Simulation summary

Q: What does rVV10 give for carbon dioxide (space group P4$_{2}$/mnm)?
A: The frequency of the lowest Γ-point optical mode (negative values denote imaginary frequencies) is 101.3 1/cm.

Task: estimate the SevenNet-l3i5 (machine-learned potential) result for BiO$_{5}$Sr$_{2}$Tl (space group Immm).
Answer: frequency of the lowest Γ-point optical mode (negative values denote imaginary frequencies) -43.56 1/cm

Task: estimate the SevenNet-l3i5 (machine-learned potential) result for MgGeO3 (space group R32).
Answer: frequency of the lowest Γ-point optical mode (negative values denote imaginary frequencies) 191.9 1/cm

Task: estimate the DFT-PBEsol result for BeHgPbSe$_{4}$ (space group I$\bar{4}$).
Answer: frequency of the lowest Γ-point optical mode (negative values denote imaginary frequencies) 44.42 1/cm

Task: estimate the PET-OMAD-S+D3(BJ) (machine-learned potential) result for CH3F2NOS (space group P-1).
Answer: frequency of the lowest Γ-point optical mode (negative values denote imaginary frequencies) 55.19 1/cm

Q: What does SevenNet-l3i5 (machine-learned potential) give for ZnIrH6 (space group R-3) (remark: doubtful: it relaxed to a cell whose proportions differ from the given one's by over 8%)?
A: The frequency of the lowest Γ-point optical mode (negative values denote imaginary frequencies) is 32.23 1/cm.

Task: estimate the PET-OMat-S (machine-learned potential) result for C$_{5}$CrSi$_{2}$Ti$_{2}$ (space group P3m1).
Answer: frequency of the lowest Γ-point optical mode (negative values denote imaginary frequencies) 78.70 1/cm

Task: estimate the PET-OMat-S (machine-learned potential) result for MgSc3Au2 (space group P4/mmm).
Answer: frequency of the lowest Γ-point optical mode (negative values denote imaginary frequencies) 51.16 1/cm

Task: estimate the PET-OMat-S (machine-learned potential) result for CdHfSe$_{4}$Zn (space group I$\bar{4}$).
Answer: frequency of the lowest Γ-point optical mode (negative values denote imaginary frequencies) 49.27 1/cm

Q: What does PET-OMat-S (machine-learned potential) give for AlW$_{7}$ (space group P4/mmm)?
A: The frequency of the lowest Γ-point optical mode (negative values denote imaginary frequencies) is 107.5 1/cm.

Q: What does rVV10 give for Br$_{4}$C$_{4}$S$_{3}$ (space group P$\bar{1}$)?
A: The frequency of the lowest Γ-point optical mode (negative values denote imaginary frequencies) is 26.20 1/cm.

Task: estimate the PET-MAD-S 1.6 (machine-learned potential) result for SrPdCu4 (space group P-6m2).
Answer: frequency of the lowest Γ-point optical mode (negative values denote imaginary frequencies) 80.74 1/cm

Q: What does PET-MAD-S 1.6 (machine-learned potential) give for CdS$_{7}$SeZn$_{7}$ (space group P3m1)?
A: The frequency of the lowest Γ-point optical mode (negative values denote imaginary frequencies) is 25.75 1/cm.

Q: What does SevenNet-0 (machine-learned potential) give for GePbSn$_{2}$ (space group I$\bar{4}$2d)?
A: The frequency of the lowest Γ-point optical mode (negative values denote imaginary frequencies) is 21.77 1/cm.

Task: estimate the AM05 result for LiO$_{2}$Sc (space group P6$_{3}$/mmc).
Answer: frequency of the lowest Γ-point optical mode (negative values denote imaginary frequencies) -134.5 1/cm

Task: estimate the PET-OMAD-S (machine-learned potential) result for Al$_{3}$Hg$_{2}$ (space group P$\bar{3}$m1).
Answer: frequency of the lowest Γ-point optical mode (negative values denote imaginary frequencies) 31.28 1/cm

Q: What does PET-OMAD-S (machine-learned potential) give for Al$_{3}$Au$_{4}$La (space group P4/mmm)?
A: The frequency of the lowest Γ-point optical mode (negative values denote imaginary frequencies) is 37.54 1/cm.

Task: estimate the PET-OMat-S (machine-learned potential) result for AlB$_{3}$P$_{4}$ (space group Amm2).
Answer: frequency of the lowest Γ-point optical mode (negative values denote imaginary frequencies) 123.5 1/cm

Q: What does DFT-PBEsol give for vacancy-ordered double perovskite rubidium hexachloroplatinate (-0.5% (001) biaxial strain)?
A: The frequency of the lowest Γ-point optical mode (negative values denote imaginary frequencies) is 43.12 1/cm, the average high-frequency dielectric constant is 3.363, the direction-averaged n(0) is 1.834 and the extraordinary minus ordinary refractive index is -0.001.
When unstrained Rb2PtCl6 (Fm-3m) is measured, the refractive index is 1.817 (powder, at 589 nm, grain immersion in white light).

Q: What does PET-OMat-S+D3(BJ) (machine-learned potential) give for C$_{2}$H$_{10}$N$_{2}$OSe$_{3}$W (space group P2$_{1}$/c) (remark: doubtful: it relaxed to a cell whose proportions differ from the given one's by over 8%)?
A: The frequency of the lowest Γ-point optical mode (negative values denote imaginary frequencies) is 31.94 1/cm.

Task: estimate the rVV10 result for Ba$_{4}$CuPdZn$_{2}$ (space group P$\bar{6}$m2).
Answer: frequency of the lowest Γ-point optical mode (negative values denote imaginary frequencies) 14.71 1/cm

Q: What does DFT-PBEsol give for MgSnTe$_{2}$ (space group P4/nmm)?
A: The frequency of the lowest Γ-point optical mode (negative values denote imaginary frequencies) is 21.19 1/cm, the R(589 nm) is 60.27 %, the extinction coefficient κ (λ = 589 nm) is 3.908, the n at 193 nm is 1.186 and the extinction coefficient κ (λ = 193 nm) is 2.417.

Task: estimate the DFT-PBEsol result for ZrO2 (space group Pca21).
Answer: frequency of the lowest Γ-point optical mode (negative values denote imaginary frequencies) 124.6 1/cm, average high-frequency dielectric constant 5.524 and direction-averaged n(0) 2.350
In experiments on ZrO2 (phase not stated), the electronic permittivity is 4.8 (refractive index squared) and the refractive index is 2.19.

Task: estimate the DFT-PBEsol result for La$_{2}$O$_{7}$Pd$_{2}$ (space group Fd$\bar{3}$m).
Answer: frequency of the lowest Γ-point optical mode (negative values denote imaginary frequencies) 51.53 1/cm and extraordinary minus ordinary refractive index 0.000

Q: What does PET-OMat-S (machine-learned potential) give for Al$_{5}$Ni$_{3}$PtRu (space group P4mm)?
A: The frequency of the lowest Γ-point optical mode (negative values denote imaginary frequencies) is 71.26 1/cm.

Task: estimate the Stillinger-Weber (force field) result for Hg$_{3}$S$_{2}$Te$_{2}$Zn (space group P3m1).
Answer: frequency of the lowest Γ-point optical mode (negative values denote imaginary frequencies) 31.50 1/cm

Task: estimate the MACE-MPA-0 (machine-learned potential) result for Ba$_{2}$IrO$_{6}$Zn (space group Fm$\bar{3}$m).
Answer: frequency of the lowest Γ-point optical mode (negative values denote imaginary frequencies) 81.03 1/cm

Task: estimate the PET-OMat-S (machine-learned potential) result for CoNi$_{4}$PdPt$_{2}$Si$_{4}$ (space group Amm2).
Answer: frequency of the lowest Γ-point optical mode (negative values denote imaginary frequencies) 82.11 1/cm

Q: What does HSEsol give for AlAuLa (space group C2/m)?
A: The frequency of the lowest Γ-point optical mode (negative values denote imaginary frequencies) is 50.11 1/cm.

Q: What does MACE-MPA-0 (machine-learned potential) give for Bi$_{2}$CoCu$_{4}$Ni$_{5}$ (space group Cm)?
A: The frequency of the lowest Γ-point optical mode (negative values denote imaginary frequencies) is 61.76 1/cm.

Q: What does PET-OMat-S (machine-learned potential) give for Cr5Mo2 (space group I4/mmm)?
A: The frequency of the lowest Γ-point optical mode (negative values denote imaginary frequencies) is 99.46 1/cm.

Q: What does rVV10 give for CClF3 (space group Cmc21) (at 4 GPa)?
A: The frequency of the lowest Γ-point optical mode (negative values denote imaginary frequencies) is 57.31 1/cm.